Simulation summary

* Hf2VC2 (space group R-3m): r2SCAN resistivity times mean free path, ρλ (along c) 16.62 10⁻¹⁶ Ω m²
* AgAuTi4 (space group Cmmm): HSE06 bulk modulus 138 GPa
* copper aluminium ditelluride (space group Pm): rev-vdW-DF2+U (remark: doubtful) calculated band gap 0.78 eV [experimental value: CuAlTe2 (I-42d): band gap 2.06 eV]
* CaBaC2O6 (space group P21/m): PBEsol volume 13.1 Å³ per atom [experimental value: volume 13.32 Å³/atom (diffraction)]
* Pb2ZnBeP2As2 (space group P1): PET-OMat-S (machine-learned potential) (remark: without LO-TO splitting) highest zone-center phonon frequency 537 cm⁻¹
* YBaSb (space group P4/nmm): HSE06 density of states within about 0.2 eV of the Fermi level 0.449 states/eV per atom
* CuRh2W (space group Pmmm): r2SCAN+D3(BJ)-ATM density of states within about 0.2 eV of the Fermi level 0.489 states/eV per atom, mean Fermi velocity 6.238 10⁵ m/s
* TaRbS3 (space group Amm2): MACE-MPA-0+D3(BJ) (machine-learned potential) volume 23.2 Å³ per atom